Computed values

Cu3TaS3Te (R3m, No. 160)
functional: hybrid DFT (HSE06)
calculated widest gap near the Fermi level: 2.434 eV
calculated gap between filled and empty levels: 2.434 eV

Sc5In2GaN8 (Cm, No. 8), N-site C (C_{N}) (site 7 of 8), substitution level 1/32
functional: DFT (r2SCAN)
calculated widest gap near the Fermi level: 1.488 eV
calculated gap between filled and empty levels: 0.000 eV

Li2SiO3 (Cmc2_1, No. 36), neutral antisite Li on the Si sublattice (Li_{Si}), 36-atom simulation cell
functional: DFT (r2SCAN)
calculated widest gap near the Fermi level: 4.912 eV
calculated gap between filled and empty levels: 0.652 eV

YSc2N3 (P21/m), neutral Y vacancy, 24-atom cell
functional: hybrid DFT (HSE06)
calculated widest gap near the Fermi level: 1.385 eV
calculated gap between filled and empty levels: 0.000 eV

Ga6P4AsSb (Pm, No. 6)
functional: DFT (LDA)
calculated widest gap near the Fermi level: 0.390 eV
calculated gap between filled and empty levels: 0.390 eV

Pb4S3Te (Pm)
functional: MVS
calculated widest gap near the Fermi level: 0.657 eV
calculated gap between filled and empty levels: 0.657 eV

trirutile NiTa2O6
functional: hybrid DFT (HSE06)
calculated widest gap near the Fermi level: 4.274 eV
calculated gap between filled and empty levels: 4.274 eV
largest spin moment on one atom: 1.755 μB
lab value: ordered moment 1.6 μB (for Ni, 1.5 K, neutron powder diffraction)

Li2AgMnCl6 (P1), neutral Ag-on-Li antisite (site 2 of 2), 30-atom cell
functional: hybrid DFT (HSE06)
calculated widest gap near the Fermi level: 2.101 eV
calculated gap between filled and empty levels: 0.714 eV
net spin moment of the cell: 12 μB
largest spin moment on one atom: 3.955 μB

stishovite (SiO2) (P42/mnm)
functional: TASK
calculated widest gap near the Fermi level: 8.129 eV
calculated gap between filled and empty levels: 8.129 eV
lab value: optical gap 8.75 eV (single crystal, 290 K, optical absorption threshold)

GaAl3B4CN7 (P1), middle pair
functional: DFT (r2SCAN)
remark: doubtful: the cells may differ in a second way, such as a distortion that only some of them made, so their differences needn't come from the stated change
calculated widest gap near the Fermi level: 2.375 eV
calculated gap between filled and empty levels: 2.375 eV

Bi2MoO6 (P42/mnm), Sb substituting for Bi, 1 in 8
functional: r²SCAN+rVV10
calculated widest gap near the Fermi level: 0.910 eV
calculated gap between filled and empty levels: 0.910 eV
lab value: undoped Bi2MoO6 (Pca21): band gap 2.8 eV

BaO (P4_2/mnm, No. 136), Ba-site Y (Y_{Ba}), substitution level 1/16
functional: r²SCAN+D3(BJ)
calculated widest gap near the Fermi level: 1.931 eV
calculated gap between filled and empty levels: 0.000 eV
lab value: undoped BaO (Fm-3m): band gap 3.9 eV

Hf3TiS4Se4 (P-3m1, No. 164), S-site N (N_{S}) (site 2 of 2), substitution level 1/12
functional: HSE06+D3(BJ)
calculated widest gap near the Fermi level: 0.273 eV
calculated gap between filled and empty levels: 0.000 eV

alpha-quartz GeO2, Ge-site Cd (Cd_{Ge}), substitution level 1/9
functional: HSEsol
calculated widest gap near the Fermi level: 2.446 eV
calculated gap between filled and empty levels: 1.107 eV
net spin moment of the cell: 2 μB
largest spin moment on one atom: 0.725 μB
lab value: undoped GeO2 (hexagonal, quartz type, P3121): band gap 6.6 eV

Ag2TlBiCl6 (R3, No. 146), neutral Ag vacancy (V_{Ag}) (site 2 of 2), 30-atom simulation cell
functional: DFT (PBEsol)
calculated widest gap near the Fermi level: 2.339 eV
calculated gap between filled and empty levels: 0.000 eV

Rb2KOCl (Cmcm, No. 63)
functional: DFT (r2SCAN)
calculated widest gap near the Fermi level: 1.561 eV
calculated gap between filled and empty levels: 1.561 eV